Simulation summary

| Compound | Symmetry | System | Functional | Remark | Result | expt. |
|---|---|---|---|---|---|---|
| NbFe2In | Fm-3m | neutral antisite In on the Nb sublattice (In(Nb)), 32-atom cell | r2SCAN | - | DOS near E_F (about ±0.4 eV) 0.666 states/eV per atom | - |
| M-YTaO4 | - | Cr substitutional on Y (Cr(Y)), 1 in 4 | HSE06 | - | computed largest gap near E_F 4.317 eV; computed highest occupied to lowest unoccupied eigenvalue gap 4.317 eV; M_tot per cell 3 Bohr magnetons; maximum atom-resolved spin moment 2.877 Bohr magnetons | undoped YTaO4 (C2/c): optical gap 5.0 eV (single crystal, absorption edge from Tauc plots of polarized transmittance) |
| LiSO3F | C2/m | freestanding sheet, 2 layers | LDA | - | ionization energy 8.38 eV | - |
| MgZn7O8 | C2/m | Al substitutional on Zn (Al(Zn)) (site 1 of 4), 1 in 21 | r2SCAN | doubtful | ΔE_sub -2.04 eV | - |
| Rb4HfTe4 | I-42m | (110) surface, 15.7 Å film | r2SCAN | - | ionization energy 4.32 eV | - |
| Ni2CuAl4 | C2/m | - | MS1 | - | DOS near E_F (about ±0.4 eV) 0.305 states/eV per atom | - |
| (100)-oriented HgZn2S2Te surface | Imm2 | 8.0 Å film | SG4 | doubtful: it includes the strain energy of another functional's geometry | surface energy γ 0.22 J m⁻² | - |
| V7Rh | I4/mmm | (100) surface, 8.4 Å film | SevenNet-0 (machine-learned potential) | - | surface energy γ 2.58 J m⁻² | - |
| CuPS | Pnma | (010) surface, 3.5 Å film | r2SCAN | - | mean nearest-neighbour distance 2.113 Å; film thickness t from the outermost nuclear positions 2.310 Å; min. internuclear distance 2.040 Å | - |
| PbCd5Se6 | R3 | Sb substitutional on Se (Sb(Se)) (site 2 of 4), 1 in 24 | MS-B86bl | - | computed largest gap near E_F 0.990 eV; computed highest occupied to lowest unoccupied eigenvalue gap 0.000 eV | - |
| Ta2WMoS8 | Imm2 | As substituting for S (site 4 of 4), 1 in 16 | r2SCAN+D3(BJ) | - | a 3.261 Å; lattice constant b 24.42 Å; c lattice constant 5.652 Å; mean dopant–neighbour distance over the 3 closest atoms 2.538 Å; relative change in mean atomic volume 0.352 % | - |
| (010)-oriented Cu2CdIn2Se5 surface | Cm | 4.1 Å film | N12 | - | EA 3.72 eV | - |
| Sr2AgGe2 | C2/m | neutral C interstitial, 30-atom cell | WC | - | DOS near E_F (about ±0.4 eV) 0.342 states/eV per atom | - |
| CsUZrTe5 | Pmma | neutral vacancy on the U sublattice (V(U)), 32-atom cell, from the pure elements | SevenNet-0 (machine-learned potential) | - | ΔE_f 2.50 eV | - |
| Mn5Fe7Co2Ge2 | Pm | - | HISS | - | computed energy band gap 0.00 eV | - |
| Zr2TiMo3N6 | P312 | S substitutional on N (S(N)), 1 in 18 | GAM | doubtful: the cells may differ in a second way, such as a distortion that only some of them made, so their differences needn't come from the stated change | DOS near E_F (about ±0.4 eV) 0.356 states/eV per atom | - |